Computed values

Q: What does r²SCAN give for triclinic Al$_3$In$_9$Ru$_4$ (space group P1) (+2.4% biaxial strain in the (001) plane)?
A: The calculated band gap is 0.16 eV.

Q: What does HSE give for Ni2AuGa (space group P4/mmm) (+1.2% biaxial strain in the (001) plane)?
A: The calculated band gap is 0.00 eV.

Q: What does GGA-PBEsol give for alpha-cristobalite GeO$_2$ (space group P4$_1$2$_1$2) (+3% biaxial strain in the (110) plane, other dimensions held)?
A: The calculated band gap is 3.36 eV.
As measured, unstrained GeO2 (rutile, P42/mnm) has a band gap of 4.68 eV.

Task: estimate the HSE result for tetragonal Ir$_3$Zn (space group P4/mmm).
Answer: calculated band gap 0.00 eV

Q: What does HSE12s+SOC give for trigonal Nb$_2$PtS$_8$Ti (space group P3m1) (-1.2% biaxial strain in the (0001) plane)?
A: The calculated band gap is 0.00 eV.

Q: What does r²SCAN50 give for monoclinic AgAsO$_3$ (space group C2/m)?
A: The calculated band gap is 5.23 eV.

Q: What does HSE12s give for trigonal C$_4$Ge$_2$HfSi$_5$ (space group P3m1)?
A: The calculated band gap is 0.00 eV.

Q: What does optB88-vdW give for triclinic BrCl$_2$Cu$_2$HgI (space group P1) (+1.6% biaxial strain in the (001) plane, other dimensions held)?
A: The calculated band gap is 0.38 eV.

Task: estimate the GW (G0W0@HSE06) result for CsAgC2 (space group P4/mmm).
Answer: calculated band gap 4.58 eV

Task: estimate the TASK result for rhombohedral Al$_2$AsBi (space group R3m) (on the lattice of Al2AsSb).
Answer: calculated band gap 1.05 eV

Task: estimate the HSE result for Sr2PdPtBi2 (space group Pc).
Answer: calculated band gap 0.00 eV

Q: What does B1WC give for trigonal AgScTe$_2$ (space group P-3m1)?
A: The calculated band gap is 0.97 eV.

Q: What does HSE03+SOC give for orthorhombic Ca$_4$IrN$_4$Rh$_2$Ru (space group Fmmm)?
A: The calculated band gap is 0.00 eV.

Q: What does HSE give for triclinic AgCdCuS$_3$SeSn (space group P1) (-1.5% biaxial strain in the (010) plane)?
A: The calculated band gap is 1.13 eV.

Q: What does r²SCAN+D3(BJ) give for alpha-Bi$_2$O$_5$Se (+3% biaxial strain in the (001) plane)?
A: The calculated band gap is 3.46 eV.

Q: What does HSE give for HfGa2 (space group P6/mmm)?
A: The calculated band gap is 0.00 eV.

Task: estimate the r²SCAN result for tetragonal Cu$_3$MgTi$_2$ (space group P4/mmm).
Answer: calculated band gap 0.00 eV

Q: What does HSE give for orthorhombic O$_4$SiTi (space group Cmmm) (at 20 GPa)?
A: The calculated band gap is 2.72 eV.

Q: What does HSE give for monoclinic Ag$_2$Ga$_2$SeTe$_3$ (space group C2)?
A: The calculated band gap is 1.21 eV.

Task: estimate the HSE result for orthorhombic Au$_8$HfW (space group Cmmm).
Answer: calculated band gap 0.00 eV

Q: What does HSE give for tetragonal AgCuTa (space group P4/nmm)?
A: The calculated band gap is 0.00 eV.

Task: estimate the HSE result for monoclinic AsAuKRb (space group P2$_1$/m) (-0.75% biaxial strain in the (010) plane).
Answer: calculated band gap 1.60 eV

Task: estimate the HSE result for monoclinic AsGe$_2$Mg$_2$P$_3$ (space group C2).
Answer: calculated band gap 2.06 eV

Q: What does HSE give for rhombohedral Ba$_2$Rh$_2$Zn (space group R-3m) (-1.6% biaxial strain in the (0001) plane)?
A: The calculated band gap is 0.00 eV.

Q: What does HSE give for AgIrS2 (space group R3m) (on the lattice of KIrS2)?
A: The calculated band gap is 1.12 eV.

Q: What does HSE give for orthorhombic Al$_2$CaTe$_4$ (space group Cccm)?
A: The calculated band gap is 2.12 eV.

Task: estimate the LDA+U result for BaSrMo2O8 (space group I-4m2).
Answer: calculated band gap 3.85 eV
In experiments on BaSrMo2O8 (alloy, I41/a), the band gap is 4.71 eV (nanostructure, UV-visible absorption).

Q: What does GGA-PBEsol give for Y6MoO12 (space group R-3) (+3% uniaxial strain along [11-20])?
A: The calculated band gap is 2.33 eV.

Q: What does DD-r²SCANH+SOC give for tetragonal AlAs$_4$Ga$_3$ (space group P-4m2)?
A: The calculated band gap is 1.66 eV.
When Ga0.75Al0.25As (alloy, F-43m) is measured, the band gap is 1.81 eV (film, 300 K, direct, reflectivity).

Q: What does GLLB-SC give for tetragonal BaN$_2$SrZn (space group I4mm)?
A: The calculated band gap is 2.18 eV.

Q: What does AM05 give for CaTi2O4-type Al$_2$MgO$_4$ (-0.5% uniaxial strain along [001])?
A: The calculated band gap is 5.16 eV.

Task: estimate the GLLB-SC result for monoclinic Se$_2$Te (space group C2) (-3% uniaxial strain along [010]) (remark: doubtful: the cell may not be fully relaxed).
Answer: calculated band gap 1.45 eV